Simulation summary

When MoP (P-6m2) is measured, the highest zone-centre phonon is 409 cm⁻¹ (single crystal, Raman at room temperature). When MoP (P-6m2) is calculated with GGA-PBE (remark: without LO-TO splitting), the ω_max(Γ) is 398 cm^-1.
We ran PET-MAD-S 1.6 (machine-learned potential) on Mo1 O9 Te2 (Cmmm, No. 65) (remark: without LO-TO splitting) and found that its ω_max(Γ) is 936 cm^-1.